DFT results

Q: What does r²SCAN give for the point defect Ag_i in D022 TiAl3?
A: The excess volume of the cell with one added Ag atom over the pristine cell is 25.4 Å³ and the change in total cell magnetisation on addition of one silver atom is 0.00 μB.

Task: estimate the r²SCAN result for a (11-1)-oriented monoclinic NiFe8Ga7Te8O48 surface (space group C2, monoclinic).
Answer: E_surf 1.03 J m⁻²

Q: What does RPBE give for a (01-12)-oriented rhombohedral In2Ti5N3 surface (space group R-3m, rhombohedral)?
A: The adsorption energy of intact N2 (RPBE) is -0.38 eV.

Task: estimate the r²SCAN result for the point defect V_O⁰ in tetragonal Bi8Rh8O27 (space group P-4m2, tetragonal).
Answer: total magnetic moment change ΔM upon vacancy formation 0.00 μB

Q: What does r²SCAN+U+rVV10 give for triclinic Ba16CaMn7I48 (space group P-1, triclinic)?
A: The bulk elastic modulus is 21 GPa.

Q: What does r²SCAN give for tetragonal YZr2N3 (space group I4/mmm, tetragonal) (remark: 100% if the elements aren't told apart)?
A: The percentage area of the main crystallographic form in the equilibrium habit is 67 %.

Q: What does r²SCAN give for a (001)-oriented tetragonal Hf8N5 surface (space group P-4m2, tetragonal) (remark: on the Hf2N side of (001), with the saddle 0.47 eV below the gas)?
A: The activation barrier E_a for dissociative adsorption of H2O(g) calculated with the r2SCAN functional is 0.00 eV.

Task: estimate the r²SCAN result for cubic Mo (space group Im-3m, cubic).
Answer: modulus of rigidity (G) 127 GPa and Young's modulus E 330 GPa
Measurements on it find a shear modulus of 119.64 GPa (polycrystal, 298 K) and a Young's modulus of 330 GPa (bcc, 293 K).

Q: What does r²SCAN+U give for triclinic FeIn7V8O28 (space group P1, triclinic) (remark: the magnetic order is undecided)?
A: The total magnetic moment per atom is 0.25 μ_B/atom.

Q: What does r²SCAN give for a (10-17)-oriented rhombohedral MnCo5Al4 surface (space group R-3m, rhombohedral)?
A: The E_surf is 2.48 J m⁻².

Q: What does r²SCAN+rVV10 give for tetragonal AgGaTe2 (space group I-42d, tetragonal)?
A: The formation energy per atom is -0.30 eV/atom.
Experimentally, it has a formation enthalpy of -119.6 kJ/mol (298 K, EMF).

Task: estimate the r²SCAN result for the point defect V_Mg⁰ in orthorhombic Mg6Pt (space group Cmcm, orthorhombic) (magnesium chemical potential at its upper limit).
Answer: defect formation enthalpy ΔH_f 1.00 eV

Q: What does r²SCAN give for the point defect V_N⁰ in monoclinic Ti6N5 (space group C2/m, monoclinic) (nitrogen chemical potential at its upper limit)?
A: The defect formation enthalpy ΔH_f is 3.65 eV.

Q: What does r²SCAN give for a (11-22)-oriented hexagonal Mn3N surface (space group P6_322, hexagonal)?
A: The E_vac − E_F is 3.67 eV.

Q: What does r²SCAN give for a (001)-oriented orthorhombic Y2Ni2Ga surface (space group Immm, orthorhombic)?
A: The molecular N2 adsorption energy (DFT, r2SCAN) is -1.11 eV.

Task: estimate the r²SCAN result for orthorhombic BaCu7Ga6 (space group Ibam, orthorhombic).
Answer: modulus of rigidity (G) 66 GPa and Young's modulus E 163 GPa

Task: estimate the r²SCAN result for VCr3Ga2C2 (space group P3m1).
Answer: average volume per atom 11.5 Å³/atom

Q: What does r²SCAN give for orthorhombic VRh (space group Cmmm, orthorhombic)?
A: The calculated density is 9.50 g cm⁻³, the ΔE vs. competing phases is -43 meV atom⁻¹, the E_coh per atom is 5.48 eV/atom and the N(E_F) is 0.45 per eV per atom.

Task: estimate the r²SCAN+rVV10 result for Au(SeO3)Br (space group P-1).
Answer: dimensionless Fröhlich parameter α (electrons) 1.21, binding energy of the large electron polaron 54.4 meV, phonon-renormalised electron mass (Fröhlich polaron) 1.562 m_0, hole Fröhlich coupling constant α 1.82, large hole polaron binding energy 89.0 meV and static dielectric constant used in the polaron calculation 6.8

Task: estimate the MS2 result for interstitial B in Pt3Cu (space group Cmmm).
Answer: binding energy E_b of one inserted B atom -0.32 eV, excess volume of the cell with one added B atom over the pristine cell 9.7 Å³ and change in total cell magnetisation on addition of one boron atom 0.00 μB

Task: estimate the HSE06+TS (on r²SCAN+U+rVV10's structures) result for népouite (Ni3Si2O5(OH)4) (space group P31m, trigonal) (scheme: MBD-FI, parts: layers).
Answer: interlayer binding energy at the HSE06+TS level 47.5 meV Å⁻²

Task: estimate the r²SCAN result for monoclinic YSc5N6 (space group C2/m, monoclinic).
Answer: formation energy per atom -2.11 eV/atom

Q: What does the study of a defect (r²SCAN, against HSE06's band edges) give for the point defect Ni_i in tetragonal SnGe2Si (space group I-42d, tetragonal)?
A: The mid-gap defect formation energy in the most favourable chemical-potential limit is 2.13 eV and the interstitial E_f at E_F = E_g/2 (elemental chemical potential) is 1.08 eV.

Task: estimate the r²SCANh result for luzonite-type In3GaAs4 (space group P-43m, cubic).
Answer: calculated direct gap E_g^dir 0.66 eV, calculated density 5.54 g cm⁻³ and ΔE vs. competing phases 15 meV atom⁻¹
Experimentally, In0.75Ga0.25As (alloy, F-43m) has a band gap of 0.57 eV (12 K, band-to-band photoluminescence peak).